Within a learned potential, quasi-harmonic to first order, on a structure that the potential relaxed and DFT didn't, Co₃Be₂B (Cmmm, no. 65) is found to have a thermal expansion along c at 300 K by a learned potential of 9.0 10⁻⁶/K.
When NiO (Fm-3m) is measured, the linear thermal expansion coefficient is 9.98 10⁻⁶/K (298 K, provisionally recommended instantaneous coefficient). Within a learned potential, quasi-harmonic to first order, on a structure that the potential relaxed and DFT didn't, NiO (Fm-3m) is found to have a thermal expansion along c at 300 K by a learned potential of 9.4 10⁻⁶/K.